First-principles data

[r2SCAN meta-GGA] TiMo₃N₄ (space group P6̄m2), (112̄0) in-plane biaxial strain of +3%: DOS within ~0.2 eV of EF = 0.426 states/eV per atom, E_strain = 39.05 meV atom⁻¹, mean in-plane stress (negative in compression) = 20.27 GPa
[PET-OMat-S (machine-learned potential)] bcc chromium: cell volume per atom = 11.6 Å³/atom; vs experiment: volume 11.99 Å³/atom (diffraction)
[PW91] In₂GaAlSbAs₃ (space group Pmm2), +1% [010] uniaxial strain: theoretical VBM–CBM gap = 0.00 eV
[DFT (PBE)] anatase-type zirconia: theoretical VBM–CBM gap = 3.96 eV; vs experiment: ZrO2 (phase not stated): band gap 5.6 eV (nominal reported gap)
[DFT (PBEsol)] CoGa (space group Pm-3m), on the lattice of CoFe: DOS within ~0.2 eV of EF = 0.487 states/eV per atom, ⟨vF⟩ = 3.050 10⁵ m/s, maximum local spin moment = 0.000 Bohr magnetons
[MACE-MPA-0 (machine-learned potential)] Pt2Si (space group P63/mmc), at 6 GPa (remark: doubtful: it relaxed to a cell whose proportions differ from the given one's by over 8%): cell volume per atom = 14.5 Å³/atom; vs experiment: Pt2Si (I4/mmm) at ambient pressure: volume 15.49 Å³/atom (diffraction)
[DFT (PBEsol)] Sn₃O (space group P312): DOS within ~0.4 eV of EF = 0.395 states/eV per atom
[PBE+D3(BJ)] HfSnS₄ (space group P3̄m1), at 2 gigapascals: hole eff. mass (directional harmonic avg.) = 0.577 m_0
[DFT (PBEsol)] NaHZnSiO₄ (space group P2₁2₁2₁), (100) in-plane biaxial strain of +2.25%: E_strain = 4.643 meV atom⁻¹, mean in-plane stress (negative in compression) = 3.109 GPa
[WC] HgMnS₂ (space group P3m1) (remark: not the ground state; doubtful: it includes the strain energy of another functional's geometry): E_f = -0.32 eV atom⁻¹
[DFT (PBE)] ordered Ge₀.₂₅Si₀.₇₅ (space group P4̄m2), (100) in-plane biaxial strain of +1.5%: frequency of the lowest Γ-point optical mode (negative values denote imaginary frequencies) = 126.3 1/cm
[CHGNet 0.3.0 (machine-learned potential)] CuGaW₂O₈ (space group P2), (100) in-plane biaxial strain of +1.5%: cell volume per atom = 11.4 Å³/atom